{"compound": "wurtz-stannite Li2CdSnS4", "system": "Cl atom occupying a S lattice site (Cl_S) (site 2 of 3), 1 out of 16", "method": "PBE", "lattice constant a [Å]": 8.046, "lattice constant b [Å]": 7.151, "lattice constant c [Å]": 6.598, "mean distance from the doped site to its 4 nearest neighbours [Å]": 2.622, "change in volume per atom [%]": 1.446}
{"compound": "Sc5In2N7", "space_group": "Immm", "method": "PBEsol", "lattice constant a [Å]": 3.211, "lattice constant b [Å]": 4.532, "lattice constant c [Å]": 22.32}
{"compound": "PbSiS3", "space_group": "R3c", "system": "Bi substituting for Si, 25% Bi", "method": "PBEsol", "lattice constant a [Å]": 6.689, "lattice constant c [Å]": 20.67, "mean distance from the doped site to its 3 nearest neighbours [Å]": 2.570, "change in volume per atom [%]": 0.032}
{"compound": "RhIrO4", "space_group": "Cmmm", "method": "PBE", "lattice constant a [Å]": 6.388, "lattice constant b [Å]": 6.445, "lattice constant c [Å]": 3.152}
{"compound": "wurtzite ZnSe", "system": "(0001) biaxial strain, ε_∥ = +2%", "method": "PBEsol", "lattice constant a [Å]": 4.059, "lattice constant c [Å]": 6.466, "experiment": "unstrained ZnSe (wurtzite, P63mc): a = 4, c = 6.54 Å (300 K)"}
{"compound": "Pt2Ni3", "space_group": "C2/m", "method": "PBE", "lattice constant a [Å]": 8.642, "lattice constant b [Å]": 2.691, "lattice constant c [Å]": 6.455, "density [g/cm³]": 14.48, "mean distance to the nearest neighbour [Å]": 2.581, "β of the conventional cell [°]": 120.1}
{"compound": "CoCuAl", "space_group": "F-43m", "method": "r2SCAN", "lattice constant a [Å]": 5.541}
{"compound": "VCo2Sn", "space_group": "Fm-3m", "method": "PBEsol", "lattice constant a [Å]": 5.937, "experiment": "a = 5.98 Å"}
{"compound": "wurtzite GaSb", "space_group": "P63mc", "system": "Te substituting for Sb, 12.5% Te", "method": "PBE", "lattice constant a [Å]": 4.413, "lattice constant c [Å]": 7.239, "mean distance from the doped site to its 4 nearest neighbours [Å]": 2.798, "change in volume per atom [%]": 1.677}
{"compound": "NbWSi4", "system": "(100) film, about 8 Å thick ({001} on the underlying tetragonal axes)", "method": "PBEsol", "lattice constant a [Å]": 3.230, "lattice constant b [Å]": 6.469, "mean distance to the nearest neighbour [Å]": 2.549, "height between the outermost atoms [Å]": 6.388}
{"compound": "Ga3AlIn2N6", "space_group": "P31m", "method": "PBEsol", "lattice constant a [Å]": 5.692, "lattice constant c [Å]": 5.333, "density [g/cm³]": 6.101, "mean distance to the nearest neighbour [Å]": 1.950, "shortest distance between two atoms [Å]": 1.860}
{"compound": "Rb2PtC2", "space_group": "P-3m1", "system": "Ga substituting for C, 1 in 12", "method": "PBE", "lattice constant a [Å]": 5.592, "lattice constant c [Å]": 5.277, "mean distance from the doped site to its nearest neighbour [Å]": 1.831, "change in volume per atom [%]": 5.751}
{"compound": "Heusler VFe2Sn", "method": "PBEsol", "remark": "not the ground state", "lattice constant a [Å]": 5.901, "experiment": "a = 5.959 Å (diffraction)"}
{"compound": "Nb2CAs MAX phase", "system": "B atom occupying a C lattice site (B_C), 1 out of 8", "method": "PBEsol", "lattice constant a [Å]": 3.308, "lattice constant c [Å]": 11.89, "mean distance from the doped site to its 6 nearest neighbours [Å]": 2.255, "change in volume per atom [%]": 0.455}
{"compound": "Al5BN6", "space_group": "R3", "system": "Si substituting for B, 1 in 4", "method": "r2SCAN", "lattice constant a [Å]": 5.256, "lattice constant c [Å]": 14.68, "mean distance from the doped site to its 4 nearest neighbours [Å]": 1.771, "change in volume per atom [%]": 2.013}
{"compound": "monoclinic NaN3", "method": "PBEsol", "remark": "doubtful", "lattice constant a [Å]": 6.227, "lattice constant c [Å]": 5.340, "experiment": "a = 6.211, b = 3.658, c = 5.323 Å (on the paper's own axes)"}
{"compound": "CeMo2CSi2", "space_group": "Cmmm", "system": "La atom occupying a Ce lattice site (La_Ce), 1 in every 4, with +1% equibiaxial strain parallel to (110) in the ordered crystal's frame", "method": "PBEsol", "lattice constant a [Å]": 5.893, "lattice constant b [Å]": 5.974, "lattice constant c [Å]": 5.351, "mean distance from the doped site to its 2 nearest neighbours [Å]": 2.715, "change in volume per atom [%]": 0.400}
{"compound": "Fe", "system": "(110) film, about 8 Å thick", "method": "PBE", "lattice constant a [Å]": 2.831, "lattice constant b [Å]": 4.004, "mean distance to the nearest neighbour [Å]": 2.447, "height between the outermost atoms [Å]": 6.027}
{"compound": "α-WC", "system": "Bi atom occupying a W lattice site (Bi_W), 1 out of 18", "method": "PBEsol", "lattice constant a [Å]": 2.921, "lattice constant c [Å]": 2.848, "mean distance from the doped site to its 6 nearest neighbours [Å]": 2.370, "change in volume per atom [%]": 2.257}
{"compound": "monoclinic Ga2O3", "method": "PBE", "lattice constant a [Å]": 12.46, "lattice constant b [Å]": 3.083, "lattice constant c [Å]": 5.878, "density [g/cm³]": 5.677, "mean distance to the nearest neighbour [Å]": 1.888, "β of the conventional cell [°]": 103.7, "experiment": "a = 12.214, b = 3.037, c = 5.798 Å (beta (monoclinic), on the paper's own axes), density 5.863 g/cm³ (β)"}
{"compound": "NbW2S5Se", "space_group": "Cm", "method": "PBE+D3(BJ)", "lattice constant a [Å]": 12.13, "lattice constant b [Å]": 3.228, "lattice constant c [Å]": 9.576, "density [g/cm³]": 7.151, "mean distance to the nearest neighbour [Å]": 2.426, "β of the conventional cell [°]": 119.9}
{"compound": "SrLaGaO4", "space_group": "I4mm", "system": "Zn atom occupying a Ga lattice site (Zn_Ga), 1 out of 5", "method": "PBEsol", "lattice constant a [Å]": 3.833, "lattice constant c [Å]": 12.57, "mean distance from the doped site to its 6 nearest neighbours [Å]": 2.029, "change in volume per atom [%]": 0.285}
{"compound": "Pb2SSe", "space_group": "P3m1", "method": "PBEsol", "lattice constant a [Å]": 4.138, "lattice constant c [Å]": 7.395, "density [g/cm³]": 7.957, "mean distance to the nearest neighbour [Å]": 2.961, "shortest distance between two atoms [Å]": 2.923}
{"compound": "La2Pd4Ga3Al3", "space_group": "P6/mmm", "method": "PBEsol", "lattice constant a [Å]": 5.432, "lattice constant c [Å]": 8.478, "density [g/cm³]": 7.616, "mean distance to the nearest neighbour [Å]": 2.703, "mean distance from Pd to its 6 nearest neighbours [Å]": 2.637}
{"compound": "FeB4", "space_group": "Pnnm", "method": "PBEsol", "lattice constant a [Å]": 4.479, "lattice constant b [Å]": 5.274, "lattice constant c [Å]": 2.992, "experiment": "a = 4.579, b = 5.298, c = 2.999 Å (orthorhombic Pnnm, single crystal X-ray diffraction, on the paper's own axes)"}
{"compound": "Li2ZrWO6", "space_group": "R3", "method": "PBEsol", "lattice constant a [Å]": 5.171, "lattice constant c [Å]": 13.88}
{"compound": "EuGaAl2As", "space_group": "P3m1", "method": "PBEsol", "lattice constant a [Å]": 4.225, "lattice constant c [Å]": 6.980}
{"compound": "Na3PS4", "space_group": "I-43m", "method": "PBEsol", "lattice constant a [Å]": 6.920, "density [g/cm³]": 2.287, "mean distance to the nearest neighbour [Å]": 2.352, "shortest distance between two atoms [Å]": 2.068, "experiment": "a = 6.978 Å (powder), density 2.2 g/cm³ (cubic, approximate value)"}
{"compound": "TiS3", "space_group": "P21/m", "system": "N atom occupying a S lattice site (N_S) (site 2 of 3), 1 out of 24", "method": "r2SCAN+D3(BJ)", "lattice constant a [Å]": 4.997, "lattice constant b [Å]": 3.372, "lattice constant c [Å]": 8.784, "mean distance from the doped site to its 4 nearest neighbours [Å]": 2.332, "change in volume per atom [%]": -0.354}
{"compound": "fluorite-type CoSi2", "space_group": "Fm-3m", "system": "Pd substituting for Co, 1 in 8", "method": "PBE", "lattice constant a [Å]": 5.407, "mean distance from the doped site to its 8 nearest neighbours [Å]": 2.466, "change in volume per atom [%]": 2.765}
{"compound": "MoSTe", "system": "ultrathin sheet", "method": "PBEsol", "lattice constant a [Å]": 3.314, "mean distance to the nearest neighbour [Å]": 2.507, "height between the outermost atoms [Å]": 3.369, "mean distance from S to its 3 nearest neighbours [Å]": 2.412}
{"compound": "Sr2MgWO6", "space_group": "I4/m", "method": "PBEsol", "lattice constant a [Å]": 5.556, "lattice constant c [Å]": 7.970, "density [g/cm³]": 6.472, "mean distance to the nearest neighbour [Å]": 2.070, "shortest distance between two atoms [Å]": 1.923, "experiment": "a = 5.585, c = 7.946 Å (powder X-ray diffraction)"}